## orthorhombic perovskite neodymium scandate
BEEF-vdW results
unit-cell edge length a: 5.847 Å
unit cell dimension b: 8.099 Å
lattice constant c: 5.623 Å
observed: a = 5.776, b = 8.003, c = 5.576 Å (orthorhombic perovskite, Pnma setting, powder X-ray diffraction, on the paper's own axes)

## CoSb3 in Im-3
rev-vdW-DF2 results
unit-cell edge length a: 9.079 Å
observed: a = 9.034 Å (skutterudite, powder X-ray diffraction reference card)

## TiNiSb in F-43m
B3LYP results
unit-cell edge length a: 6.018 Å
observed: a = 5.878 Å (diffraction)

## molybdenum diiodide (MoI2) in Cmce, #64
OFR2 results
unit-cell edge length a: 16.199 Å
unit cell dimension b: 12.618 Å
lattice constant c: 12.613 Å
observed: a = 15.803, b = 12.562, c = 12.562 Å (diffraction, on the paper's own axes)

## Rh2Si in Pnma, #62
HSEsol results
unit-cell edge length a: 5.303 Å
unit cell dimension b: 3.896 Å
lattice constant c: 7.352 Å
observed: a = 5.41, b = 3.93, c = 7.38 Å (X-ray diffraction, on the paper's own axes)

## rhombohedral bismuth ferrite
PBE results
unit-cell edge length a: 5.620 Å
lattice constant c: 14.035 Å
observed: a = 5.578, c = 13.862 Å (rhombohedral, powder, XRD Rietveld)

## Nb2C in Pnma
revTPSS results
unit-cell edge length a: 10.915 Å
unit cell dimension b: 3.080 Å
lattice constant c: 4.966 Å

## HoIr in Pm-3m
BLYP results
unit-cell edge length a: 3.464 Å
observed: a = 3.383 Å (CsCl type)

## kagome Fe3Sn2
r²SCAN+D4 results
unit-cell edge length a: 5.316 Å
lattice constant c: 19.868 Å
observed: a = 5.34, c = 19.8 Å

## CsYHgSe3 in Cmcm, #63
HSEsol results
unit-cell edge length a: 4.217 Å
unit cell dimension b: 15.895 Å
lattice constant c: 10.959 Å
observed: a = 4.223, b = 15.839, c = 10.997 Å (153 K, diffraction, on the paper's own axes)

## chalcopyrite manganese germanium diphosphide
OFR2 results
unit-cell edge length a: 5.506 Å
lattice constant c: 10.510 Å

## spinel manganese ferrite in Fd-3m, #227
AM05 results
unit-cell edge length a: 8.319 Å
observed: a = 8.517 Å (spinel)